TiSi3O8 (P3), P = 1.5 GPa by rigid-ion Morse (force field) -> volume per atom 18 Å3/atom
ZnSiN2 (R3m), P = 6 GPa by PET-OMAD-S+D3(BJ) (machine-learned potential) -> volume per atom 10 Å3/atom
TaScBa2O6 (P4/mmm) by SevenNet-l3i5 (machine-learned potential) -> volume per atom 14 Å3/atom
NbAs (I41md), +2.4% isotropic strain within the (001) plane by r2SCAN -> volume per atom 18 Å3/atom; vs experiment: unstrained NbAs (I41md): volume 17.39 Å³/atom (diffraction)